[optB86b-vdW] GdRh2Si2 (space group I4/mmm): P-wave velocity = 5.75 km/s, transverse sound velocity = 3.30 km/s, Debye temp. = 428 K
[PBE+D3] La2S3 (space group Pnma): P-wave velocity = 4.93 km/s, transverse sound velocity = 2.68 km/s, Debye temp. = 307 K [experimental value: Debye temperature = 317 K (α)]
[r²SCAN+rVV10] FeTi (space group Pm-3m): P-wave velocity = 7.36 km/s, transverse sound velocity = 4.18 km/s, Debye temp. = 590 K [experimental value: Debye temperature = 529 K (CsCl type, Mossbauer lattice temperature from 78-295 K slope, bare Fe atom mass assumed, 57Fe Mossbauer recoil-free fraction)]
[optB88-vdW] A15 Nb3Ge (space group Pm-3n): P-wave velocity = 5.43 km/s, transverse sound velocity = 2.56 km/s, Debye temp. = 332 K [experimental value: longitudinal speed of sound = 5.78 km/s (300 K), transverse speed of sound = 2.9 km/s (300 K), Debye temperature = 304 K (A15, calorimetric, low-temperature specific heat)]
[r²SCAN] normal spinel Al2MgO4: P-wave velocity = 9.84 km/s, transverse sound velocity = 5.48 km/s, Debye temp. = 848 K [experimental value: longitudinal speed of sound = 9.95 km/s (spinel), transverse speed of sound = 5540 m/s (spinel, polycrystal), Debye temperature = 850 K (spinel, single crystal)]
[PBEsol] hcp Cd (space group P63/mmc): P-wave velocity = 3.14 km/s, transverse sound velocity = 1.59 km/s, Debye temp. = 189 K [experimental value: longitudinal speed of sound = 2.78 km/s (bulk (plate) velocity), transverse speed of sound = 1.5 km/s (293 K, isotropic solid), Debye temperature = 172 K (calorimetric, specific heat)]
[BLYP] In4Se3 (space group Pnnm) (remark: it relaxed far from the starting structure): P-wave velocity = 2.08 km/s, transverse sound velocity = 1.26 km/s, Debye temp. = 123 K [experimental value: longitudinal speed of sound = 3.15 km/s (polycrystal, ultrasonic measurement), transverse speed of sound = 1.81 km/s (polycrystal, ultrasonic measurement), Debye temperature = 198 K (from elastic constants, ultrasonic pulse-echo)]
[RPBE] GaNdO3 (space group Pnma): P-wave velocity = 5.87 km/s, transverse sound velocity = 3.18 km/s, Debye temp. = 455 K [experimental value: Debye temperature = 514.2 K (77 K, from elastic constants, ultrasonic elastic constants)]
[revPBE] Na2Ti2Sb2O (space group I4/mmm): P-wave velocity = 4.29 km/s, transverse sound velocity = 2.43 km/s, Debye temp. = 285 K [experimental value: Debye temperature = 209 K (calorimetric, low-temperature heat capacity fit)]
[r²SCAN+D3] NdAlGe (space group I41md): P-wave velocity = 5.22 km/s, transverse sound velocity = 3.16 km/s, Debye temp. = 370 K
[BEEF-vdW] Hg2Pt (space group P4/mmm): P-wave velocity = 2.66 km/s, transverse sound velocity = 1.25 km/s, Debye temp. = 141 K [experimental value: Debye temperature = 167 K (tetragonal, 199Hg Mössbauer recoil-free fraction)]
[LDA] NaO4V2 (space group C2/c): P-wave velocity = 6.40 km/s, transverse sound velocity = 3.37 km/s, Debye temp. = 482 K